Simulation summary

With r2SCAN+U, we obtain for CuNi2CrO6 (P1) (remark: the magnetic order is undecided) a largest atomic magnetic moment of 1.67 μ_B, a spontaneous magnetization of 0.05 T and an absolute value of the spin polarization at E_F of 75 %.
With r2SCAN, we obtain for Ti2FeCoSi (R3m) a largest atomic magnetic moment of 1.19 μ_B, a spontaneous magnetization of 0.00 T, an absolute value of the spin polarization at E_F of 0.00 % and an E(lowest non-FM order) − E(FM) of -5 meV per magnetic atom.
Calculations on Na6Li6Hf4Ti3S18 (P-1) with r2SCAN (remark: the magnetic order is undecided) yield a largest atomic magnetic moment of 0.89 μ_B, a spontaneous magnetization of 0.05 T, an absolute value of the spin polarization at E_F of 13 % and an E(lowest non-FM order) − E(FM) of 2 meV per magnetic atom.
With r2SCAN+U, we obtain for FePtInO5 (Cc) a largest atomic magnetic moment of 3.87 μ_B, a spontaneous magnetization of 0.00 T and an E(lowest non-FM order) − E(FM) of -43 meV per magnetic atom.
With r2SCAN+rVV10, we obtain for ZnFeAl2Te6 (P1) a largest atomic magnetic moment of 3.38 μ_B, a spontaneous magnetization of 0.00 T and an E(lowest non-FM order) − E(FM) of -12 meV per magnetic atom.
With HSE06+D3, we obtain for FeSc2TaS6 (P-31m) a largest atomic magnetic moment of 3.33 μ_B, a spontaneous magnetization of 0.00 T and an E(lowest non-FM order) − E(FM) of -13 meV per magnetic atom.
With r2SCAN+rVV10, we obtain for Ru3S5F2 (Pc) a largest atomic magnetic moment of 1.06 μ_B, a spontaneous magnetization of 0.00 T and an E(lowest non-FM order) − E(FM) of -12 meV per magnetic atom.
With r2SCAN, we obtain for FeRu3Al2 (P-3m1) a largest atomic magnetic moment of 2.97 μ_B, a spontaneous magnetization of 0.00 T, an absolute value of the spin polarization at E_F of 0.00 % and an E(lowest non-FM order) − E(FM) of -48 meV per magnetic atom.
With PBE0, we obtain for V2O(PO4) (C2/c) a largest atomic magnetic moment of 2.19 μ_B, a spontaneous magnetization of 0.13 T and an E(lowest non-FM order) − E(FM) of -34 meV per magnetic atom. As measured, V2O(PO4) (C2/c) has an ordered moment of 1.4 μB (single crystal, for V, 4 K, single-crystal neutron diffraction). As measured, VP0.5O2.5 (alloy, C2/c) has a saturation moment per atom of 0.0675 μB (2 K, magnetisation).
Calculations on AmCo2 (I41/amd) with r2SCAN (remark: the magnetic order is undecided) yield a largest atomic magnetic moment of 6.33 μ_B, a spontaneous magnetization of 0.89 T and an absolute value of the spin polarization at E_F of 65 %.
With r2SCAN, we obtain for Ca5LaCo6N6 (C222) a largest atomic magnetic moment of 1.38 μ_B, a spontaneous magnetization of 0.00 T, an absolute value of the spin polarization at E_F of 0.00 % and an E(lowest non-FM order) − E(FM) of -165 meV per magnetic atom.
With r2SCAN, we obtain for CoPd5Si3 (Amm2) (remark: the magnetic order is undecided) a largest atomic magnetic moment of 1.63 μ_B and an E(lowest non-FM order) − E(FM) of -4 meV per magnetic atom.